Computed values

| Formula | Symmetry | System | Method | Remark | Result | experiment |
|---|---|---|---|---|---|---|
| Cd6SnO8 | Fm-3m, no. 225 | - | r2SCAN meta-GGA | - | density ρ 7.44 g/cm^3; ΔE vs. competing phases 15 meV/atom; cohesive energy per atom 3.54 eV per atom | - |
| Ti2Co11 | R-3m, no. 166 | - | r2SCAN meta-GGA | - | bulk elastic modulus 189 GPa | - |
| Ge3AsTe6 | P21/m, no. 11 | (10-3)-oriented surface | r2SCAN+D4 | - | E_surf 0.2 J/m^2 | - |
| Y3InO6 | Ia-3, no. 206 | (111)-oriented surface | band alignment in G0W0 (on r2SCAN's bands) | - | G₀W₀ ionization energy (IE) of the lowest-energy facet 7.60 eV; G0W0 electron affinity of the most stable surface 3.07 eV | - |
| In2ZrSe3 | P21/m, no. 11 | - | the study of doping limits (r2SCAN+rVV10, against HSE06's band edges) | - | n-type doping limit below the conduction band minimum -0.11 eV; p-type doping limit above the VBM -0.14 eV | - |
| ordered In0.5Al0.5N | Pmc21, no. 26 | - | DD-r2SCANH with spin-orbit coupling | - | calculated electronic band gap 3.0 eV | In0.5Al0.5N (alloy, wurtzite, P63mc): optical gap 2.56 eV (film, sputtered on sapphire, degenerate n-type 10^20-10^21 cm-3, Burstein-Moss shifted) |
| Mg11Cd4BeTe16 | I-42m, no. 121 | - | HSEsol | - | E_form -0.9 eV per atom | - |
| La3ScO6 | R-3, no. 148 | - | r2SCAN meta-GGA | - | modulus of elasticity in shear 45 GPa; Young modulus 121 GPa | - |
| CaFe5As3 | P21/m | - | r2SCAN meta-GGA | - | highest magnetic moment on any atom 3.15 Bohr magnetons; spontaneous magnetization 0.31 T; Fermi-level spin polarization magnitude 15 %; lowest energy among non-FM spin configurations, referenced to FM -56 meV per magnetic atom | - |
| Mn11Pd21 | P4/mmm, no. 123 | - | DFT (PBEsol) | - | E_form -0.2 eV per atom | - |
| Ca6SnO8 | Fm-3m | Sb on Ca's site | a hydrogen-like model (on r2SCAN's band mass) | a hydrogen-like estimate | HSE06 donor ionization energy 0.05 eV | - |
| α-silver gallium oxide | - | (01-12)-oriented surface | r2SCAN+U | - | E_surf 0.8 J/m^2 | - |
| lanthanum dititanate | Cmc21, no. 36 | - | a search for hops corrected in HSE06 (with a learned potential, which alone relaxed some or all structures) | here with no correction for the supercell's size | HSE06 diffusion barrier for interstitial copper along the most favourable path 0.509 eV | - |
| ThAu2Al2 | P4/nmm, no. 129 | (101)-oriented surface | r2SCAN meta-GGA | - | E_surf 1.6 J/m^2 | - |
| Ti5Mo | P-1, no. 2 | - | RPA on RPBE's orbitals, for r2SCAN's lowest face | - | surface energy in the random phase approximation 2.07 J/m^2 | - |
| Ba2Ca2Al15 | R-3m | (0001) surface, another cut | r2SCAN meta-GGA | - | E_surf 0.6 J/m^2 | - |
| NaLuO2 | R-3m, no. 166 | - | G0W0 from r2SCAN, before the exciton | - | calculated QP gap Eg (G₀W₀, no e–h interaction) 6.44 eV | - |
| zinc-blende indium phosphide | F-43m, no. 216 | - | HSE06 hybrid DFT | - | calculated minimum direct energy gap 1.35 eV; calculated band-gap energy (incl. SOC) 1.32 eV | band gap 1.34 eV (298 K), band gap 1.35 eV (sphalerite, at Γ) |
| Ti4C3N | R-3m, no. 166 | - | r2SCAN+rVV10 | - | E_form -1.3 eV per atom | - |
| Pb16Zn4Ti3SnNb8O48 | Cm | (001) surface | r2SCAN meta-GGA | - | E_surf 0.8 J/m^2 | - |
| Mg7HgZn8Si16As32 | I-4 | - | r2SCANh | - | volume per atom 22 Å^3/atom | - |
| Ba2WO5 | Pnma | - | r2SCAN+rVV10 | - | calculated electronic band gap 3.2 eV | band gap 3.9 eV (powder, UV-vis diffuse reflectance) |
| chalcopyrite cadmium tin arsenide | - | - | the study of doping limits (r2SCAN, against HSE06's band edges) | - | n-type doping limit below the conduction band minimum -0.92 eV; p-type doping limit above the VBM -0.09 eV | - |
| Ca2Cu2Ge3 | Cmcm, no. 63 | - | r2SCAN meta-GGA | - | mean formation energy of a set of vacancies 1.30 eV | - |